When GeLaRh (Pnma) is calculated with r2SCAN, the volume is 20.4 Å3/atom.
We ran G0W0 from r2SCAN on sillenite-type Bi₁₂GeO₂₀ and found that its lowest direct Eg^QP (G0W0 from r2SCAN) is 4.17 eV and its ΔEg (direct minus fundamental, G0W0 from r²SCAN) is 0.35 eV.
When HfSSe₂ (P2₁/m) is calculated with HSE06, the calculated lowest direct bandgap is 1.02 eV.
When hematite (iron(III) oxide) is calculated with derived from r2SCAN and from the RPA on formation and cohesion (on r2SCAN's orbitals), the ΔEf(RPA) − ΔEf(DFT) is -0.012 eV/atom.
When OSc₂Se₂ (C2/m) is calculated with AFQMC on cohesion (with the RPA's size correction), the cohesive energy from auxiliary-field quantum Monte Carlo is 5.68 eV/atom and the correlation share of E_coh is 32 %.
When Co₂CuGd₂ (Immm) is calculated with r2SCAN, the ρ_calc is 8.97 g/cm3, the formation energy with respect to competing phases is 55 meV atom⁻¹, the cohesive energy per atom is 4.35 eV/atom and the density of states at the Fermi level is 0.61 per eV per atom.
We ran r2SCAN on a (210) slab of MnSn (P4/nmm) (remark: perhaps lowered by a distortion) and found that its surface formation energy is 0.63 J/m^2.
We ran HSE06 on S₃Sb₁₆Se₂₁ (P1̄) and found that its calculated bandgap energy is 1.47 eV.
When a (100) slab of Mg₃MnO₄ (I4/mmm) is calculated with r2SCAN+U, the ionisation energy is 3.63 eV.
We ran r2SCAN on CN₄Si₂ (Aea2) and found that its magnetic moment per atom is 0.00 μB per atom.
We ran HSE06 on GdNaO₆Ti₂ (Pmn2₁) and found that its calculated lowest direct bandgap is 4.10 eV, its ρ_calc is 5.58 g/cm3 and its formation energy with respect to competing phases is 28 meV atom⁻¹.
We ran r2SCAN+U on beta-nickel oxalate and found that its volume is 9.8 Å3/atom.
When ZrTaSb (Pnma) is calculated with HSE06 with spin-orbit coupling, the calculated bandgap energy is 0.00 eV.
We ran r2SCAN+rVV10 on Mg₂N₂Sr (P3̄m1) and found that its bulk modulus K is 104 GPa.
When CaI₃Rb (Pnma) is calculated with r2SCAN, the formation energy per atom is -1.83 eV/atom.
When CGeMn₃ (Pm3̄m) is calculated with r2SCAN, the magnetic moment per atom is 0.00 μB per atom.
We ran G0W0 with spin-orbit coupling on pyrochlore bismuth zirconate and found that its calculated bandgap energy is 3.66 eV. Measurements on Bi2Zr2O7 (defect fluorite, Fm-3m) find a band gap of 2.27 eV (powder, UV-Vis-NIR diffuse reflectance).
When Cs₂NaSb (Fm3̄m) is calculated with r2SCAN+rVV10, the formation energy per atom is -0.30 eV/atom.
When Ge₂Te₃ (P3̄1m) is calculated with derived from r2SCAN and from the RPA on formation and cohesion (on r2SCAN's orbitals), the abs(ΔEf(RPA) − ΔEf(DFT)) is 0.04 eV/atom.
We ran r2SCAN on a (011̄3) slab of Ag₃Sb₂Sr (P3̄m1) and found that its vacuum work function is 4.68 eV.
When alpha-PbO2-type magnesium fluoride is calculated with r2SCAN, the ρ_calc is 3.22 g/cm3, the formation energy with respect to competing phases is 7 meV atom⁻¹ and the cohesive energy per atom is 4.98 eV/atom. Experimentally, MgF2 (P42/mnm) has a cohesive energy of 352 kcal/mol. Experimentally, MgF2 (sellaite, P42/mnm) has a density of 3.15 g/cm³ (298 K).
We ran G0W0 from r2SCAN (with r2SCAN's spin-orbit coupling added) on Al₂GaN₃ (Cm) and found that its calculated spin-orbit-corrected G0W0 minimum direct gap is 5.23 eV and its calculated difference between the direct and fundamental band gaps (G0W0+SOC) is 0.00 eV.
We ran r2SCAN on B₂MnMo₂ (P4/mbm) and found that its ρ_calc is 8.36 g/cm3, its formation energy with respect to competing phases is -64 meV atom⁻¹, its cohesive energy per atom is 5.86 eV/atom and its density of states at the Fermi level is 0.33 per eV per atom.
When Ag₂BeSe₄Sn (I4̄2m) is calculated with r2SCAN+rVV10, the shear modulus G is 17 GPa and the modulus of elasticity is 47 GPa.